Pd3Cu3B (Fd-3m): calculated and measured properties

### Volume
| source | value | notes |
|---|---|---|
| DFT-r2SCAN | 12.33 Å³/atom | calculated |
| experiment | 12.33 Å³/atom | 293 K, diffraction |